Benchmark for CsLiP2O6 (Fdd2)

Volume: calculated: DFT-r2SCAN 15.27 Å³/atom | measured: 15.28 Å³/atom (diffraction); 15.19 Å³/atom (296 K, diffraction)